| Formula | Symmetry | Theory | Remark | Result | expt. |
|---|---|---|---|---|---|
| In2Pd2NiMg5 | P4/mbm | DFT (r2SCAN) | - | mean Bader basin volume (Mg) 6.7 Å³; mean Bader basin volume (Ni) 33.9 Å³; mean Bader basin volume (Pd) 30.5 Å³; mean Bader basin volume (In) 29.5 Å³ | - |
| SnBa2As2 | P4/mbm | r2SCAN+rVV10 | - | interband ε2 (0.5 eV) 24; interband ε2 (0.75 eV) 17; interband ε2 (1 eV) 14; interband ε2 (1.25 eV) 13; interband ε2 (1.5 eV) 9.0; interband ε2 (2 eV) 14 | - |
| AuCdRbS2 | Pcca | r2SCAN+rVV10 | - | field gradient Vzz (S) 5.19 ×10²¹ V/m²; field gradient's asymmetry (S) 0.06; quadrupole coupling size (S) 8.72 MHz; highest NQR line (S) 4.36 MHz | - |
| ScCo2Al | Pmma | DFT (r2SCAN) | - | magnetisation 0.56 T; spin polarisation at Fermi level -44 % | - |
| Co3La2Si | R-3m | DFT (r2SCAN) | - | colour CIELAB (L*) 80; colour CIELAB (a*) -1; colour CIELAB (b*) 4; colour CIELAB (C*) 4 | - |
| CsYP2S7 | P21/c | r2SCAN+rVV10 | - | nearest neighbours (P–S) 2.01 Å; nearest neighbours (Y–S) 2.77 Å; nearest neighbours (Cs–S) 3.47 Å | - |
| Cr2InTl3Se6 | C2/m | r2SCAN+rVV10 | - | quadrupole coupling size (Cr) 2.38 MHz; highest NQR line (Cr) 1.23 MHz | - |
| Ca2Ni3 | Immm | DFT (r2SCAN) | - | formation energy -0.10 eV per atom | - |
| TlGdSiSe4 | P21 | r2SCAN+rVV10 shifted to the HSE06 gap | - | onset of direct absorption at 1 per μm 2.93 eV; theoretical onset above band gap 0.16 eV; onset of direct absorption at 10 per μm 3.41 eV; direct absorption at 589 nm 0.00 per μm; efficiency of an ideal solar cell 0.5 μm thick by direct absorption 5.3 % | - |
| Y8As4P3S | R-3m | DFT (r2SCAN) | - | mean interband ε2 from 800 to 2500 nm 1.0 | - |
| Ni9La2Ge | Cmmm | DFT (r2SCAN) | - | site moments (La) -0.04 μB | - |
| ordered In0.5Al0.5Sb | I-42d | r2SCAN+rVV10 | - | electron mass (in the ab plane) 0.099 m_e; electron mass (along c) 0.10 m_e | - |
| Na6O5AsCl | F-43m | hybrid DFT (HSE06) | - | theoretical band gap 3.65 eV | - |
| NiY8Se4S3 | R-3m | DFT (r2SCAN) | - | elastic constant (C11) 139 GPa; elastic constant (C12) 41.4 GPa; elastic constant (C13) 55.2 GPa; elastic constant (C33) 130 GPa; elastic constant (C44) 61.3 GPa; elastic constant (C14) -19.6 GPa | - |
| PdRhNiSc | Pmmm | DFT (r2SCAN) | - | electrons per atom (filled shells, Sc 3d) 1.9; band centre from the Fermi level (filled shells, Sc 3d) -2.56 eV; electrons per atom (filled shells, Ni 3d) 8.8; band centre from the Fermi level (filled shells, Ni 3d) -1.72 eV; electrons per atom (filled shells, Rh 4d) 8.4; band centre from the Fermi level (filled shells, Rh 4d) -2.30 eV | - |
| Ta2CuBa3O9 | C2/m | DFT (r2SCAN) | elastically unstable | elastic constant (C44) -2.0 GPa; elastic constant (C55) 78.7 GPa; elastic constant (C66) 47.9 GPa; elastic constant (C15) 16.7 GPa; elastic constant (C25) 15.8 GPa; elastic constant (C35) 19.1 GPa | - |
| Ni(N2H5)2(SO4)2 (nickel hydrazinium sulfate) | P-1 | r2SCAN+U+rVV10 | - | mean Bader basin volume (Ni) 8.9 Å³; mean Bader basin volume (N) 10.9 Å³; mean Bader basin volume (H) 2.5 Å³; mean Bader basin volume (S) 3.6 Å³; mean Bader basin volume (O) 15.0 Å³ | - |
| Au4LaGe2 | P42/mnm | DFT (r2SCAN) | - | formation energy -0.41 eV per atom | - |
| RbInNpCl6 | P42nm | r2SCAN+U | - | net magnetic moment 0.33 μB per atom | - |
| NiCo2Y2B6 | Cmmm | DFT (r2SCAN) | - | width of hyperbolic range 0.00 eV; mean interband ε2 from 800 to 2500 nm 37 | - |
| IrTlP2S7 | C2 | DFT (r2SCAN) | - | electron mass (at 4° from a) 1.1 m_e; electron mass (along b) 1.4 m_e; electron mass (at 4° from the normal to the ab plane) 2.2 m_e | - |
| RbCmSe2 | R-3m | r2SCAN+rVV10 | - | mean Bader charge (Rb) 0.79 e; mean Bader charge (Cm) 1.79 e; mean Bader charge (Se) -1.29 e | - |
| GeTe2 | C2/c | r2SCAN+rVV10 | - | wavelength (dip in reflectance) 390 nm; reflectance (dip in reflectance) 28 % | - |
| TiTe (titanium monotelluride) | Pnma | DFT (r2SCAN) | - | volume 22.5 Å³ per atom | TiTe (P63/mmc): volume = 20.34 Å³/atom (diffraction) |